DFT results

Compound	Symmetry	Case	Method	Remark	Result	observed
CaTe	F-43m	-	HSE06	-	calculated least direct gap 3.89 eV; calculated band gap with spin-orbit coupling 3.64 eV; density 3.12 g/cm³; energy above competing phases 259 meV/atom	CaTe (B1, Fm-3m): density 4.33 g/cm³; CaTe (Fm-3m): optical gap 4.1 eV
ScTiRu2	Fm-3m	(111) surface	r²SCAN	-	surface energy 2.6 J/m2	-
MgBe2As2	P-3m1	temperature: 300, grain: 20, mass of: Be, mass: 24.3	Boltzmann equation in r²SCAN, with Be's mass set to 24.3	-	mean lattice thermal conductivity at 300 K by the Boltzmann equation in r2SCAN, with one element's mass changed 8.06 W/(m K); lattice thermal conductivity in its best direction at 300 K by the Boltzmann equation in r2SCAN, with one element's mass changed 9.33 W/(m K); lattice thermal conductivity in its worst direction at 300 K by the Boltzmann equation in r2SCAN, with one element's mass changed 5.53 W/(m K); ratio of the best direction's lattice thermal conductivity to the worst's at 300 K by the Boltzmann equation in r2SCAN, with one element's mass changed 1.68; mean lattice thermal conductivity with one isotope of each element at 300 K by the Boltzmann equation in r2SCAN, with one element's mass changed 8.11 W/(m K); mean width of the phonons, as a share of their frequency, at 300 K by the Boltzmann equation in r2SCAN, with one element's mass changed 1.50 %	-
ScNiGa2(010) slab	Cmcm	without spin polarization	r²SCAN	-	surface energy 1.5 J/m2	-
AgZnGaTe3	C2221	-	r²SCAN+rVV10	-	density 5.89 g/cm³; energy above competing phases 8 meV/atom; cohesive energy 2.94 eV/atom	-
Mg2Ag6In	P42/mnm	-	PBEsol	-	energy of formation -0.2 eV/atom	-
Rh2ZrSi	Pnma	-	r²SCAN	-	shear modulus 67 GPa; Young's modulus 181 GPa	-
Bi3SbTe6	R-3m	-	r²SCAN	the doped crystal may be unstable	electron-phonon coupling λ with 0.05 electrons per atom in r2SCAN 0.74; logarithmic mean energy of the phonons that couple with 0.05 electrons per atom in r2SCAN 8.8 meV; superconducting temperature by anisotropic theory with 0.05 electrons per atom in r2SCAN 4.1 K; superconducting temperature with 0.05 electrons per atom in r2SCAN 3.9 K	-
Ti4Al5(110) slab	I4/mmm	-	r²SCAN	-	work function 4.4 eV	-
NaCd3	Fm-3m	-	r²SCAN+rVV10	-	shear modulus 15 GPa; Young's modulus 39 GPa	-
Ti3CN2	Immm	-	revTPSS	-	density 5.26 g/cm³; states at Fermi level 0.36 per eV per atom	-
Ac4Ir6O19	I23	-	r²SCAN	-	shear modulus 67 GPa; Young's modulus 175 GPa	-
CoSb3	Im-3	temperature: 300	Boltzmann equation in PET-MAD, on a structure that the potential relaxed and DFT didn't	-	share of the lattice thermal conductivity that is tunnelling between modes at 300 K by the Boltzmann equation in a learned potential 1.28 %; share of the heat-carrying phonons' scattering that is by four-phonon collisions at 300 K by the Boltzmann equation in a learned potential 4.8 %; free path beyond which half of the heat is carried at 300 K by the Boltzmann equation in a learned potential 159.2 nm; lattice thermal conductivity along a at 300 K by the Boltzmann equation in a learned potential 11.39 W/(m K); lattice thermal conductivity along b at 300 K by the Boltzmann equation in a learned potential 11.39 W/(m K); lattice thermal conductivity along c at 300 K by the Boltzmann equation in a learned potential 11.39 W/(m K)	thermal conductivity 10 W/(m K) (300 K), thermal conductivity 10.5 W/(m K) (skutterudite, polycrystal, 298 K, hot-pressed, 97% dense)
Y2Zr2N3(01-15) slab	R-3m	-	r²SCAN	-	work function 2.8 eV	-
Y5SnTe4	I4/m	-	r²SCAN	-	net moment 0.0 μB/atom	-
Sr2La2Cr3SbO12(112) slab	C2/m	-	r²SCAN	perhaps lowered by a distortion	surface energy 1.4 J/m2	-
ScTi2N3	P-3m1	-	anisotropic Eliashberg theory in r²SCAN	-	superconducting temperature by anisotropic Eliashberg theory in r2SCAN 5.1 K	-
Re2Tc	R-3m	-	r²SCAN	-	density 17.89 g/cm³; energy above competing phases 15 meV/atom; cohesive energy 7.10 eV/atom; states at Fermi level 0.93 per eV per atom	-
Sb3AsTe6	Cm	-	r²SCAN+D4 with independent particles and HSE06's gap, at long wavelengths	-	long-wave birefringence by independent particles 0.860; long-wave refractive index by independent particles 6.20	-
Cu2ZnSiSe2S2	C2	temperature: 300, mass of: S, mass: 79.0	Boltzmann equation in r²SCAN, with S's mass set to 79	-	share of the lattice thermal conductivity that is tunnelling between modes at 300 K by the Boltzmann equation in r2SCAN, with one element's mass changed 2.34 %; share of the heat-carrying phonons' scattering that is by four-phonon collisions at 300 K by the Boltzmann equation in r2SCAN, with one element's mass changed 11.9 %; free path beyond which half of the heat is carried at 300 K by the Boltzmann equation in r2SCAN, with one element's mass changed 140.1 nm; lattice thermal conductivity along a at 300 K by the Boltzmann equation in r2SCAN, with one element's mass changed 5.50 W/(m K); lattice thermal conductivity along b at 300 K by the Boltzmann equation in r2SCAN, with one element's mass changed 5.51 W/(m K); lattice thermal conductivity along c at 300 K by the Boltzmann equation in r2SCAN, with one element's mass changed 5.55 W/(m K)	-
KC2N3	P21/c	-	HSE06	-	calculated band gap 5.0 eV	-
ordered In0.5Al0.5P	P-4m2	-	Boltzmann equation in the hybrid HSE06	-	share of the lattice thermal conductivity that is tunnelling between modes at 300 K by the Boltzmann equation in HSE06 0.15 %; ratio of the best direction's lattice thermal conductivity to the worst's at 300 K by the Boltzmann equation in HSE06 1.45; lattice thermal conductivity in its worst direction at 300 K by the Boltzmann equation in HSE06 30.36 W/(m K); mean width of the phonons, as a share of their frequency, at 300 K by the Boltzmann equation in HSE06 0.54 %; mean lattice thermal conductivity at 300 K by the Boltzmann equation in HSE06 39.49 W/(m K); mean lattice thermal conductivity in HSE06 at 300 K in grains of 20 nm 5.94 W/(m K)	-
Al2PN	I-42d	-	r²SCAN	-	net moment 0.0 μB/atom	-
Sr4Te3	R-3m	-	r²SCAN	-	volume 41 Å³/atom	-
Cu2MgSiTeS3	Cm	-	r²SCAN	-	volume 21 Å³/atom	-
Hf3Te2	I4/mmm	-	r²SCAN	-	phonon-limited resistivity at 300 K along the best direction in r2SCAN 42.34 μΩ cm; ratio of the highest to the lowest resistivity by direction in r2SCAN 10.86; phonon-limited resistivity at 77 K by Ziman's formula in r2SCAN 13.08 μΩ cm; rise of the phonon-limited resistivity with temperature at 300 K in r2SCAN 0.343 % per K; Drude lifetime of the electrons at 300 K in r2SCAN 9.0 fs; plasma energy in r2SCAN 2.99 eV	-
Tm2Sc3S6	C2/m	-	r²SCAN	-	bulk modulus 86 GPa	-
VSO4	Cmcm	-	r²SCAN+U	-	density 3.52 g/cm³; energy above competing phases 69 meV/atom	-
LaBiO3	R3c	-	r²SCAN	-	energy of formation -2.5 eV/atom	-
Li3CrO4	Pmn21	-	r²SCAN+U	-	net moment 0.1 μB/atom	-
Ba3Ga4O9	P-1	-	HSE06	-	calculated band gap 4.7 eV	-
eta carbide (Fe2C)	-	-	r²SCAN+DMFT at 600 K with a fixed double counting, paramagnetic, with an assumed rate for phonons	-	resistivity at 600 K by DMFT 93 μΩ cm	-